Within HSE06@PBE, the (110) surface of 3C-SiC [F-43m] (7.7 Å film, hydrogen-capped) is found to have an ionization potential of 5.71 eV.

AlBr3 [C2/m] was studied in PBE+D3(BJ), where its average volume per atom equals 27.1 Å³ per atom. In the lab, AlBr3 (P21/c) shows a volume of 34.16 Å³/atom (293 K, diffraction).